DFT results

DFT (PBEsol) run on Co2FeSi (Fm-3m) finished: lattice constant a = 5.544 angstrom, D_calc = 7.864 g/cm³, average distance from each atom to its closest neighbor = 2.401 angstrom, mean nearest-neighbour (NN) distance of silicon for a coordination number of 8 = 2.401 angstrom; vs measured: a = 5.64 Å (bulk)
HISS run on monoclinic Pb2Cd2RbCs3 (Pm), Pb-site Sn (site 2 of 2), on 1 of 8 sublattice sites finished: calculated max. energy gap near EF = 0.624 eV, calculated HOMO-LUMO gap = 0.624 eV
r2SCAN meta-GGA run on orthorhombic Cu5Au (Cmmm), neutral Cu vacancy (site 2 of 3), 36-site supercell finished: density of states within about 0.4 eV of the Fermi energy = 0.284 states/eV per atom
r2SCAN meta-GGA run on V4FeS4 (I4/m) (remark: doubtful: it includes the strain energy of another functional's geometry) finished: formation enthalpy = -0.9 eV per atom
HSE06 hybrid DFT run on Na (Im-3m) finished: atomic volume = 38 Å³/atom; vs measured: volume 39.49 Å³/atom (293 K, diffraction)
DFT (PBEsol) run on tetragonal Ni2Ba3O6 (I4/mmm), (101) face, slab thickness = 3.8 Å finished: density of states within about 0.2 eV of the Fermi energy = 0.443 states/eV per atom, spin polarization around the Fermi energy = 21.76 %, largest atomic spin magnetic moment = 0.744 Bohr magnetons
r2SCAN+D3(BJ)-ATM run on Hf5S8Se2 (P3m1), neutral Se vacancy (site 2 of 2), 45-atom cell finished: M_tot per cell = 1.907 Bohr magnetons, largest atomic spin magnetic moment = 0.267 Bohr magnetons
HSE06 hybrid DFT run on tetragonal AgZrSc4 (P4/mmm), (110) face, slab thickness = 9.0 Å finished: density of states within about 0.2 eV of the Fermi energy = 0.940 states/eV per atom
mBJ run on monoclinic GaV3O8 (Cm) finished: largest atomic spin magnetic moment = 0.900 Bohr magnetons
DFT (PBEsol) run on cubic AlCuIrHf (F-43m), (110) face, slab thickness = 11.0 Å finished: vacuum work function = 4.2 eV
optPBE-vdW run on Mn5NiS8 (I-4m2), Zn substituting for Mn (4-fold site), 1 in 10 finished: density of states within about 0.4 eV of the Fermi energy = 0.526 states/eV per atom, M_tot per cell = 15 Bohr magnetons, largest atomic spin magnetic moment = 3.285 Bohr magnetons
DFT (PBEsol) run on orthorhombic Bi2Pd4InSb (Imm2) finished: density of states within about 0.4 eV of the Fermi energy = 0.486 states/eV per atom, Hill shear modulus = 26.41 GPa, Young's modulus (Voigt–Reuss–Hill average) = 73.39 GPa, highest Γ-point phonon frequency of the simulation cell = 198.7 cm⁻¹, mixing energy relative to InPd4Sb3 and InPd4Bi3 in the Imm2 structure = 2.790 meV per atom, Poisson's ratio (Hill) = 0.389
DFT (PBEsol) run on trigonal SnCu2SrSb2 (P-3m1), neutral Sn antisite on the Sr site, pure-element reservoirs, 24-atom supercell finished: E_f = 2.6 eV
r2SCAN meta-GGA run on hexagonal Sn3Rh2 (P6_3/mmc), (11-20) face, slab thickness = 4.2 Å finished: density of states within about 0.2 eV of the Fermi energy = 0.819 states/eV per atom
HSE06 hybrid DFT run on monoclinic Sr2SbSnP (P2_1/m), (010) face, slab thickness = 17.6 Å finished: calculated band gap = 0.7 eV
DFT (PBEsol) run on tetragonal Zr2Ge (I4/mcm) finished: density of states within about 0.4 eV of the Fermi energy = 0.580 states/eV per atom
r2SCAN meta-GGA run on γ′-Ni3Al (Pm-3m), neutral Al vacancy, 32-atom cell, Ni-rich finished: E_f = 2.0 eV
WC run on Ta3GeSi5, (001) film, ~13 Å thick ({0001} of the parent hexagonal lattice), outermost Si replaced by Pt finished: vacuum work function = 4.8 eV
DFT (PBEsol) run on LaCoBN (P4/nmm) (remark: without LO-TO splitting) finished: top zone-centre optical mode = 923 cm⁻¹
r2SCAN meta-GGA run on tetragonal AuNa3O2 (P4_2/mnm), (100) face, slab thickness = 14.5 Å finished: E_vac − E_CBM = 1.9 eV
r2SCAN meta-GGA run on tetragonal GaZn3Pt4Sr2 (P-4m2), neutral Pt vacancy (site 1 of 3), 30-site supercell finished: density of states within about 0.4 eV of the Fermi energy = 0.348 states/eV per atom
PET-OMat-S (machine-learned potential) run on hexagonal Mn3Cu9La2P7 (P-6), P-site As (next to 3 Cu and 6 Mn), on 1 of 14 sublattice sites (remark: not the ground state) finished: substitutional energy = 0.5 eV
r2SCAN+rVV10 run on monoclinic WOBr2I2 (C2/m) finished: density of states within about 0.4 eV of the Fermi energy = 0.216 states/eV per atom
HSE06 hybrid DFT run on triclinic PtSn2TiSe8 (P1), neutral Ti antisite on the Sn site (site 1 of 2), 24-site supercell finished: density of states within about 0.4 eV of the Fermi energy = 0.168 states/eV per atom
DFT (PBEsol) run on hexagonal TlY2CsSe4 (P-6m2), (11-20) face, slab thickness = 10.3 Å finished: E_vac − E_CBM = 2.5 eV
mBEEF run on AgCuSb (P4/nmm) finished: density of states within about 0.4 eV of the Fermi energy = 0.304 states/eV per atom
DFT (PBEsol) run on tetragonal ZnPd6Ta (P4/mmm), neutral Zn vacancy, pure-element reservoirs, 32-atom supercell finished: E_f = 2.8 eV
r2SCAN meta-GGA run on V3Mn (Fm-3m), (110) surface, 4.1 Å film finished: average distance from each atom to its closest neighbor = 2.334 angstrom, separation of the film's two opposite outermost atomic planes = 2.252 angstrom, shortest interatomic distance = 2.278 angstrom
SevenNet-0 (machine-learned potential) run on trigonal Ni3Pt2Co (P-3m1) finished: atomic volume = 13 Å³/atom
rVV10 run on HfTi2Te6 (P-31m), sheet, 2 layers finished: density of states within about 0.2 eV of the Fermi energy = 0.480 states/eV per atom
SevenNet-0 (machine-learned potential) run on cubic ordered RuGe0.5Si0.5 (Fm-3m), Ru-site Fe, on 1 of 16 sublattice sites finished: substitutional energy = 0.6 eV
DFT (PBEsol) run on CrMoFe8Rh2 (P-4m2) (remark: doubtful) finished: atomic volume = 12 Å³/atom